Calculated properties

Within WC, tetragonal SrTiO3 [I4/mcm] (-3% biaxial strain in the (001) plane, other dimensions held) is found to have a calculated lowest direct band-gap energy E_dir of 2.234 eV. In the lab, unstrained SrTiO3 (I4/mcm) shows a band gap of 3.2 eV (single crystal, 4.2 K, spectroscopic ellipsometry).
C14H24Pb2 [C2/m] was studied in HSE06+D3, where its calculated lowest direct band-gap energy E_dir equals 5.526 eV.
Within RS-DDH, potassium niobate [Amm2] (under an applied pressure of 2.5 GPa) is found to have a calculated lowest direct band-gap energy E_dir of 4.645 eV.
Mg2NiO4 [Imma] was studied in r2SCAN (remark: doubtful), where its calculated lowest direct band-gap energy E_dir equals 0.809 eV.
Within HSE12s, CoMn3Pb2V2 [R3m] (remark: doubtful) is found to have a calculated lowest direct band-gap energy E_dir of 1.119 eV.
Within LDA, stannite copper zinc germanium sulfide [I-42m] is found to have a calculated lowest direct band-gap energy E_dir of 0.404 eV. When it is measured, the band gap is 2.25 eV (stannite, 300 K, direct).
Ag4Cd2SiGeS8 [Pm] (-1% biaxial strain in the (001) plane) was studied in GLLB-SC, where its calculated lowest direct band-gap energy E_dir equals 2.107 eV.
Within SCAN+rVV10, BaO3Sb [C2/m] is found to have a calculated lowest direct band-gap energy E_dir of 2.093 eV. Experiment gives BaO3Sb (breathing-distorted cubic perovskite, Fm-3m) a smallest direct gap of 2.54 eV (powder, 300 K, diffuse reflectance spectroscopy).
Within HSE06, AuCdKS2 [P2/c] (+1% uniaxial deformation along [100]) is found to have a calculated lowest direct band-gap energy E_dir of 3.454 eV, a hole effective mass (harmonic mean over directions) of 0.925 m_0, a ΔE vs. the undeformed cell of 0.142 meV per atom and a uniaxial stress σ (positive in tension) of 0.232 GPa.
Within HSE12s, Te [P41] is found to have a calculated lowest direct band-gap energy E_dir of 1.016 eV. When Te (P3121) is measured, the band gap is 0.33 eV (0 K).
Within DD-RSH-CAM, C6H8F4Hg2N2 [P-1] is found to have a calculated lowest direct band-gap energy E_dir of 5.774 eV.
Within HSE06, Cd4MgSe4Te2Zn [Pmm2] (under an applied pressure of 3 GPa) is found to have a calculated lowest direct band-gap energy E_dir of 1.710 eV.
Within evGW0@r²SCAN, As2In3P [I-4m2] is found to have a calculated lowest direct band-gap energy E_dir of 0.602 eV. Experiment gives As2In3P (alloy, F-43m) a band gap of 0.7 eV (0 K, transmission edge and photoluminescence).
CsCuBr2 [P4/nmm] was studied in mTASK, where its calculated lowest direct band-gap energy E_dir equals 2.445 eV.
AgScSe4Si [I-4] was studied in PBE0, where its calculated lowest direct band-gap energy E_dir equals 3.424 eV.
Within r²SCAN+D3(BJ), C4H7I2NS2 [Cc] (under an applied pressure of 2.5 GPa) is found to have a calculated lowest direct band-gap energy E_dir of 2.551 eV.